crystal  symmetry  case  functional  remark  result  lab value
rock-salt TaC  -  P = 10 GPa  GGA-PBE  -  electronic density of states near the Fermi level (within about 0.2 eV) 0.311 states/eV per atom; ⟨v_F⟩ 9.700 10⁵ m/s; direction-averaged ω_p 8.357 eV; direction-averaged ρλ 6.913 10⁻¹⁶ Ω m²  TaC (Fm-3m) at ambient pressure: plasma energy 7.9 eV (fit to optical phase data)
CaSrTi₂O₆  Pmm2, #25  -  GGA-PBE  -  enthalpy of formation -3.12 eV per atom  -
wurtzite ZnS  P63mc  -  r²SCAN  -  volume 19.5 Å³ per atom  volume 19.81 Å³/atom (diffraction)
CuInSn₂  P6̄m2, #187  -  GGA-PBEsol  doubtful  electronic density of states near the Fermi level (within about 0.2 eV) 0.414 states/eV per atom  -
ZnSnN2  P-4m2  -  PBE+D3  -  second-order elastic constant C44 92.98 GPa; Poisson's ratio from the Hill-averaged bulk and shear moduli 0.281; longitudinal sound velocity v_l (polycrystalline) 5.851 km/s; speed of sound (shear waves, polycrystal) 3.228 km/s; Debye temperature from elastic constants 444.9 K  -
In₃GaTe₄  P3m1, #156  (0001)-plane biaxial strain: +2%  PBE+D3(BJ)  -  E(ε) − E(0) 4.676 meV per atom; mean in-plane normal stress in the tension-positive convention 1.103 GPa  -
Ca₂ZrTiO₆  P4/mmm, #123  -  r2SCAN+rVV10  -  bulk modulus 183 GPa  -
In  Im3̄m, #229  -  LDA (VWN)  -  electronic density of states near the Fermi level (within about 0.2 eV) 0.471 states/eV per atom; ⟨v_F⟩ 14.40 10⁵ m/s  -